tetragonal Cu4Ga4IrNi in P4mm | SevenNet-0 (machine-learned potential) (remark: doubtful: it relaxed to a cell whose proportions differ from the given one's by over 8%) | cell volume per atom 13 Å³/atom
hexagonal BaLi2 in P6/mmm | PBEsol | cell volume per atom 36 Å³/atom
rutile TaO2 in P42/mnm | PET-OMat-S (machine-learned potential) | cell volume per atom 12 Å³/atom [experiment: TaO2 (I41/a): volume 11.31 Å³/atom (diffraction)]
trigonal Mo2N4TaW in P3m1, +1% uniaxial strain along [0001] | PET-OMat-S (machine-learned potential) | cell volume per atom 10 Å³/atom
rhombohedral AgCl2In in R-3m | PBEsol | cell volume per atom 25 Å³/atom
trigonal LuO3Sc in P3m1 | WC | cell volume per atom 12 Å³/atom
orthorhombic ordered Mg0.4Cd0.2Zn0.4Te in Imm2 | r2SCAN | cell volume per atom 32 Å³/atom
trigonal ordered In0.25Ga0.25Al0.5P in P3m1, P3m1 order with 40% unlike pairs | MACE-MPA-0 (machine-learned potential) | cell volume per atom 22 Å³/atom
rhombohedral ordered CdSe0.5Te0.5 in R3m, +3% biaxial strain in the (0001) plane | vdW-DF2 | cell volume per atom 38 Å³/atom
Zn3S2Te in I-4m2, -1.5% biaxial strain in the (001) plane | Stillinger-Weber (force field) | cell volume per atom 23 Å³/atom
Sb2OSe2 in P4/nmm, -3% uniaxial strain along [100] | SevenNet-0+D3(BJ) (machine-learned potential) | cell volume per atom 22 Å³/atom
hexagonal CdMg2Pt in P63/mmc | LDA | cell volume per atom 19 Å³/atom